Task: estimate the rev-vdW-DF2 result for BaAg2TiS4 (space group I222).
Answer: theoretical bandgap energy 0.35 eV

Q: What does EAM (force field) give for WMo6 (space group C2/m)?
A: The volume per atom is 15.7 Å^3/atom.

Task: estimate the SevenNet-l3i5 (machine-learned potential) result for Zn4Se2TeS (space group I-42m).
Answer: volume per atom 24.1 Å^3/atom

Task: estimate the PBE+D3(BJ) result for neutral sulfur on the tin site (S_{Sn}) (site 2 of 2) in ordered Hf0.5Ti0.5SnS4 (space group P3m1) (36-atom cell, from the pure elements).
Answer: formation energy E_f 2.56 eV

Task: estimate the DFT-LDA result for a 2D sheet of ordered PtS0.5Se1.5 (space group Pm) (1 layer) (remark: doubtful).
Answer: electron affinity 4.47 eV

Q: What does PET-OMAD-S (machine-learned potential) give for ordered Hf0.5Ti0.5Si (space group Pmn2_1)?
A: The volume per atom is 15.6 Å^3/atom.

Task: estimate the rev-vdW-DF2 result for a sheet of 1T-PtSe2 (space group P-3m1) (3 layers).
Answer: electron work function 4.81 eV

Q: What does DFT (PBE) give for ordered Sn0.5Si0.5O2 (space group P2_1) (remark: doubtful)?
A: The volume per atom is 16.5 Å^3/atom.

Task: estimate the rev-vdW-DF2 result for arsenic incorporated on the tellurium sublattice (As_{Te}) (next to 3 Nb) in NbHfTe4 (space group P-6m2) (25% As).
Answer: mean dopant–neighbour distance over the 3 closest atoms 2.586 Å

Task: estimate the PBE+D3(BJ) result for a 2D sheet of Pt3S2Se4 (space group C2/m) (2 layers).
Answer: mean NN distance 2.458 Å, vertical height h between the lowest and highest atoms 7.604 Å and average interlayer spacing 4.930 Å

Q: What does r2SCAN meta-GGA give for Au substituting for Hg in Pt3Hg (space group Pm-3m) (1 in 8)?
A: The density of states N(E) averaged over approximately EF ± 0.4 eV is 0.851 states/eV per atom.

Task: estimate the DFT (PBE) result for alpha-BFO.
Answer: a-axis lattice constant 5.622 Å and unit-cell edge length c 14.04 Å
When BiFeO3 (R3c) is measured, a = 5.58, c = 13.872 Å (295 K, diffraction).